First-principles data

When SrCu2S2 (I4/mmm) is calculated with r2SCAN, the calculated energy band gap is 1.41 eV.
We ran PET-OMat-S (machine-learned potential) on rhombohedral Zr2Ti5C3N4 (R3m, no. 160) (+1.2% biaxial strain in the (0001) plane) and found that its ΔE vs. the undeformed cell is 4.636 meV atom⁻¹ and its average in-plane stress (tensile positive) is 5.749 GPa.
We ran PBEsol on monoclinic MgHgZn2TeSe3 (Cm, no. 8) (-1.5% biaxial strain in the (001) plane) and found that its electron band mass is 0.09 m_0.
We ran r2SCAN on monoclinic Sc6SnGeS4 (C2/m, no. 12) and found that its cell length a is 20.10 Å, its b-axis lattice constant is 3.730 Å, its unit-cell edge length c is 6.578 Å, its crystallographic density Dx is 4.192 g/cc, its average nearest-neighbor distance is 2.643 Å and its angle between the a and c axes of the conventional cell is 108.8 °.
We ran r2SCAN on trigonal Hg2Cd6S7Se (P3m1, no. 156) and found that its threshold energy for strong absorption (10 per micrometer) is 2.719 eV, its power reflection coefficient at 589 nm is 19.62 %, its refractive index at 589 nm is 2.558, its k at 589 nm is 0.267, its refractive index at 193 nm is 2.444 and its k at 193 nm is 1.184.
We ran PBEsol on rhombohedral Al7P2As3Bi2 (R3m, no. 160) and found that its formation energy from the elements is -0.25 eV per atom.
We ran SOGGA on Ag2Cu4Ir (Imm2) and found that its formation energy from the elements is 0.20 eV per atom.
When hexagonal MoAu7 (P-6m2, no. 187) is calculated with HSE06, the density of states within about 0.2 eV of the Fermi energy is 0.433 states/eV per atom, the polycrystalline shear modulus in the Voigt-Reuss-Hill approximation is 38.82 GPa, the Hill-averaged Young's modulus is 107.9 GPa, the elastic stiffness coefficient c11 is 206.4 GPa, the elastic stiffness coefficient c12 is 148.8 GPa and the elastic stiffness coefficient c13 is 123.7 GPa.
We ran MACE-MPA-0 (machine-learned potential) on orthorhombic Y3Li4Ge4 (Immm, no. 71) (remark: without LO-TO splitting) and found that its highest-frequency Γ mode without LO–TO splitting is 449 1/cm.
When Cu2InAlO4 (P2/m) (+0.5% biaxial strain in the (100) plane) is calculated with HSE06, the calculated Eg^dir is 2.187 eV.
When Mo3GaC2 (P63/mmc) is calculated with r²SCAN+rVV10, the density of states within about 0.4 eV of the Fermi energy is 0.648 states/eV per atom.
We ran r²SCAN+rVV10 on orthorhombic HgO (-1.5% uniaxial strain along [100]) and found that its cell volume per atom is 16.1 A^3/atom. Measurements on unstrained HgO (Pnma) find a volume of 16.07 Å³/atom (diffraction).
We ran PBEsol on Pr2Zr2O5S2 (I4/mmm) (at 10 GPa) and found that its largest atomic spin magnetic moment is 1.877 μB.
We ran LDA on tetragonal CuAuAl2Se4 (I-4, no. 82) (at 4 GPa) and found that its calculated energy band gap is 0.70 eV.
When orthorhombic CsAgO2 (Pmmm, no. 47) is calculated with HSE06, the crystallographic density Dx is 5.681 g/cc, the average nearest-neighbor distance is 2.303 Å, the cell length a is 3.141 Å, the b-axis lattice constant is 4.117 Å, the unit-cell edge length c is 6.165 Å and the mean bond length between the Cs site and its 10 nearest neighbours is 3.154 Å.
We ran r2SCAN on tetragonal BaCuAsF (P4/nmm, no. 129) and found that its formation energy from the elements is -1.95 eV per atom.
We ran M06-SX on B8 MgTe and found that its cell volume per atom is 25.9 A^3/atom. Measurements on MgTe (P63mc) find a volume of 32.42 Å³/atom (diffraction).
We ran PBEsol on tetragonal TaRh2Al5 (I4/mmm, no. 139) and found that its formation energy from the elements is -0.66 eV per atom.
When tetragonal Al2Te3 (I41md, no. 109) is calculated with WC, the electron band mass is 0.39 m_0.
We ran PBEsol on trigonal RbLiIrF6 (P312, no. 149) (remark: doubtful; without LO-TO splitting) and found that its highest-frequency Γ mode without LO–TO splitting is 596 1/cm.
When tetragonal Ti6CoPd (I4/mmm, no. 139) is calculated with r²SCAN+rVV10, the cell volume per atom is 15.4 A^3/atom.
When cubic Sr2MnTaO6 (Fm-3m, no. 225) is calculated with LDA+U, the cell volume per atom is 12.1 A^3/atom.
We ran r2SCAN on orthorhombic Cu4In4Se7S (Imm2, no. 44) (-3.6% uniaxial strain along [010]) and found that its cell volume per atom is 23.8 A^3/atom.
When tetragonal Co4Mo3 (I4/mmm, no. 139) is calculated with EAM (force field) (remark: doubtful: it relaxed to a cell whose proportions differ from the given one's by over 8%), the elastic stiffness coefficient c44 is 95.17 GPa, the Poisson's ratio νH in the Hill approximation is 0.323, the aggregate compressional wave velocity VP is 5.242 km/s, the transverse elastic wave velocity in the polycrystal is 2.679 km/s and the ΘD (elastic) is 376.7 K.
We ran LDA on tetragonal CO2 (P42/mnm, no. 136) (at 2 GPa) and found that its calculated energy band gap is 6.40 eV.
When orthorhombic Ag3AlS4 (Amm2, no. 38) is calculated with HSE12s, the calculated energy band gap is 0.00 eV.
We ran PBEsol on monoclinic Ca2Ge4Se3S3 (P2/m, no. 10) and found that its calculated energy band gap is 0.69 eV.
We ran PBEsol on trigonal Cr4HfSe8 (P-3m1, no. 164) and found that its formation energy from the elements is -0.64 eV per atom.
We ran rVV10 on triclinic C28H15N5 (P-1, no. 2) and found that its cell volume per atom is 10.2 A^3/atom. Measurements on it find a volume of 10.91 Å³/atom (293 K, diffraction).
When tetragonal Hf2IrPtCu2Al2 (P-4m2, no. 115) is calculated with HSE06, the density of states within about 0.2 eV of the Fermi energy is 0.378 states/eV per atom.
We ran PBEsol on Pd10CdGaAs2 (Pmmm) and found that its calculated energy band gap is 0.00 eV.
When tetragonal MnZn2InN (P4/mmm, no. 123) (on the lattice of MnCo2InN) is calculated with BLYP, the calculated energy band gap is 0.00 eV.